PET-OMat-S (machine-learned potential) run on CeLaOs4 (space group F-43m) finished: atomic volume = 19.0 Å³/atom
revPBE run on NaLiNb2O6 (space group R3, No. 146), -1.6% (11-20) biaxial strain finished: calculated band gap = 3.02 eV
DFT-PBE run on VCo2Au (space group P63mc, No. 186) finished: highest spin magnetic moment among all atomic sites = 1.890 Bohr magnetons
r²SCAN+rVV10 run on ordered AlSe0.75S0.25 (space group P3m1, No. 156) finished: atomic volume = 24.2 Å³/atom
DFT (LDA) run on HfNbN2 (space group P4/mmm) finished: density of states within about 0.2 eV of the Fermi energy = 0.456 states/eV per atom, ⟨v_F⟩ = 7.963 10⁵ m/s
vdW-DF-cx run on VRuO4 (space group Cmmm, No. 65), uniaxial [001] strain of -2.4% finished: calculated band gap = 0.00 eV
PET-MAD-S 1.6 (machine-learned potential) run on Si3Ge2Sn (space group P3m1, No. 156) finished: atomic volume = 23.2 Å³/atom
PBE+U run on NiTeO3F (space group P21/c, No. 14) finished: cell parameter a = 4.693 angstrom, lattice constant b = 5.097 angstrom, c-axis lattice parameter = 12.87 angstrom, ∠(a, c) of the conventional cell = 108.1 degrees
MACE-MPA-0 (machine-learned potential) run on Bi2MnAlO6 (space group R3, No. 146) (remark: without LO-TO splitting) finished: ω_max(Γ) = 568 cm⁻¹
WC run on Ba2ZrTiO6 (space group Pmm2, No. 25), uniaxial [001] strain of -0.75% finished: calculated band gap = 2.29 eV [experiment: unstrained Ba2ZrTiO6 (alloy, Pm-3m): band gap 3.3 eV (diffuse reflectance)]
DFT-PBEsol run on Rb12IClBr10 (space group C2/m), at 4.5 GPa finished: calculated band gap = 4.37 eV
DFT-PBE run on WMoS2Se2, sheet, +2.25% biaxial strain in its plane finished: ⟨d_NN⟩ = 2.474 angstrom, thickness d from the bottommost to the topmost atom = 3.325 angstrom, shortest S–X distance (X in the first shell) = 2.434 angstrom, first-shell S bond distance (max.) = 2.438 angstrom
WC run on one-dimensional long-period superstructure PdCu3 (space group P4/mmm, No. 123), 4.5 GPa finished: density of states within about 0.4 eV of the Fermi energy = 0.299 states/eV per atom
DFT-HSE06 run on CoCl2, 2D sheet, +1.2% in-plane biaxial strain finished: highest spin magnetic moment among all atomic sites = 2.688 Bohr magnetons
MACE-MPA-0 (machine-learned potential) run on rock-salt CrN (space group Fm-3m, No. 225) (remark: not the ground state) finished: G_Hill = 37.51 GPa, aggregate Young's modulus Y (VRH) = 103.6 GPa, c11 = 319.9 GPa, c12 = 58.05 GPa, c44 = 10.38 GPa, Poisson's ratio (Voigt–Reuss–Hill average) = 0.381 [experiment: Young's modulus 400 GPa (B1-NaCl); CrN (Fm-3m): C11 540 GPa (film, X-ray diffraction strain analysis of a polycrystalline coating), Poisson's ratio 0.22 (film)]
DFT-PBE run on high quartz (SiO2) (remark: doubtful: it includes the strain energy of another functional's geometry) finished: energy relative to the Ima2 phase = 4.66 meV/atom
EAM (force field) run on FePd3 (space group P4/mmm) (remark: not the ground state) finished: c44 = 79.94 GPa, Poisson's ratio (Voigt–Reuss–Hill average) = 0.368, longitudinal sound speed in the polycrystalline material = 4.823 km s⁻¹, v_t (polycrystal) = 2.205 km s⁻¹, Θ_D (elastic) = 307.0 K
DFT-PBEsol run on ordered Ta0.5Nb1.5Se3 (space group Pm, No. 6), +2% (001) biaxial strain finished: cell parameter a = 6.637 angstrom, lattice constant b = 3.440 angstrom, c-axis lattice parameter = 9.011 angstrom, volumetric mass density = 7.772 g/cc, ⟨d_NN⟩ = 2.569 angstrom, shortest Nb–X distance (X in the first shell) = 2.514 angstrom
PET-OMat-S (machine-learned potential) run on TaMnZn (space group Ama2, No. 40) finished: G_Hill = 68.25 GPa, aggregate Young's modulus Y (VRH) = 180.6 GPa
DFT-PBEsol run on hcp Y (space group P63/mmc, No. 194) finished: cell parameter a = 3.598 angstrom, c-axis lattice parameter = 5.562 angstrom, volumetric mass density = 4.735 g/cc, ⟨d_NN⟩ = 3.471 angstrom [experiment: a = 3.648, c = 5.732 Å (α, 298 K), density 4.47 g/cm³ (hcp, 298 K)]
MACE-MPA-0 (machine-learned potential) run on InSc2AlN4 (space group P-4m2, No. 115) (remark: without LO-TO splitting) finished: ω_max(Γ) = 658 cm⁻¹
DFT-PBE run on VCoSi (space group Amm2, No. 38) finished: density of states within about 0.4 eV of the Fermi energy = 0.983 states/eV per atom
Vashishta (force field) run on 3C-SiC (space group F-43m), -3% biaxial strain in the (110) plane finished: total energy per atom referenced to zero strain = 26.83 meV/atom, avg. in-plane stress (+ = tension) = -14.24 GPa
optB88-vdW run on Mo4S3Se4Te (space group P3m1, No. 156) finished: calculated direct gap E_g,dir = 0.481 eV
SCAN run on CrMnAs2 (space group Pmc21, No. 26) (remark: doubtful: it includes the strain energy of another functional's geometry) finished: formation energy per atom = -0.30 eV atom⁻¹
AM05 run on Cd (space group Fm-3m) finished: density of states within about 0.2 eV of the Fermi energy = 0.373 states/eV per atom, c11 = 94.28 GPa, c12 = 49.75 GPa, c44 = 2.88 GPa
DFT-PBE run on Co5AgCu2 (space group Pm, No. 6), (100)-plane biaxial strain: +1.6%, cell clamped out of plane finished: calculated band gap = 0.00 eV
DFT-r2SCAN run on PbSn4Te5 (space group I4/mmm, No. 139) finished: cell parameter a = 4.533 angstrom, c-axis lattice parameter = 32.02 angstrom, volumetric mass density = 6.663 g/cc, ⟨d_NN⟩ = 3.176 angstrom, shortest Te–X distance (X in the first shell) = 3.161 angstrom, first-shell Te bond distance (max.) = 3.257 angstrom
DFT-PBE run on RbKPtI6 (space group F-43m, No. 216), uniaxial [111] strain of +1.5% finished: calculated band gap = 0.27 eV
Stillinger-Weber (force field) run on wurtzite CdSe, uniaxial [0001] strain of +3% finished: atomic volume = 28.1 Å³/atom [experiment: unstrained CdSe (P63mc): volume 28.05 Å³/atom (diffraction)]
DFT-PBE run on ordered Al0.5In1.5O3 (space group R3, No. 146) finished: cell parameter a = 5.392 angstrom, c-axis lattice parameter = 14.26 angstrom, volumetric mass density = 6.485 g/cc, ⟨d_NN⟩ = 2.017 angstrom, shortest In–X distance (X in the first shell) = 2.131 angstrom, first-shell In bond distance (max.) = 2.309 angstrom
SevenNet-0 (machine-learned potential) run on Cd2ZnO3 (space group P-6m2, No. 187) finished: atomic volume = 14.8 Å³/atom